Computed values

| compound | space group | case | theory | remark | result | measured |
|---|---|---|---|---|---|---|
| AgCu2Pt | I-4m2 | - | r²SCAN | - | mean atomic volume 14 Å³ per atom | - |
| ordered In0.25Ga0.75P | P-4m2 | - | GGA-PBEsol | - | heat of formation -0.3 eV/atom | - |
| α-GeTe | R3m | -1.2% biaxial strain in the (0001) plane | B3PW91 | - | calculated Eg 1.1 eV | unstrained GeTe (distorted rock salt, R3m): band gap 0.6 eV |
| Li2O | Fm-3m | -1% biaxial strain in the (001) plane | rigid-ion Morse (force field) | - | mean atomic volume 8 Å³ per atom | unstrained Li2O (Fm-3m): volume 8.19 Å³/atom (diffraction) |
| GaN3Sc2 | I4/mmm | - | GGA-PBEsol | - | electron band mass 0.23 m₀ | - |
| Si2TaZr | P4/mmm | - | GGA-PBEsol | - | heat of formation -0.4 eV/atom | - |
| anatase O2Ti | I41/amd | at 7.5 GPa | GGA-PBE | - | electron band mass 0.57 m₀ | O2Ti (anatase, I41/amd) at ambient pressure: electron mass 1 m_e (smallest effective mass, slightly oxygen-deficient) |
| AlGa2N3 | I-4m2 | - | GGA-PBEsol | - | bulk modulus B 193 GPa | - |
| 3C-SiC | F-43m | +0.8% uniaxial strain along [110] | GGA-PBEsol | without LO-TO splitting | highest optical phonon frequency at Γ 788 cm-1 | unstrained SiC (3C (zinc blende), F-43m): highest zone-centre phonon 797.5 cm⁻¹ (292 K, FTIR reflectance) |
| ordered Zn0.75Hg0.25Se | P-43m | - | GGA-PBEsol | - | mean atomic volume 24 Å³ per atom | - |
| AuLi3 | Fm-3m | +3% uniaxial strain along [001] | LDA | - | density of states N(E) averaged over approximately EF ± 0.2 eV 0.324 states/eV per atom; Fermi-surface average of vF 7.375 10⁵ m/s; E_strained − E_unstrained 0.067 meV atom⁻¹; uniaxial stress (tension positive) 0.021 GPa | - |
| Zr2VCN2 | I4mm | on the lattice of Ti2VCN2 | GGA-PBE | - | density of states N(E) averaged over approximately EF ± 0.2 eV 0.400 states/eV per atom | - |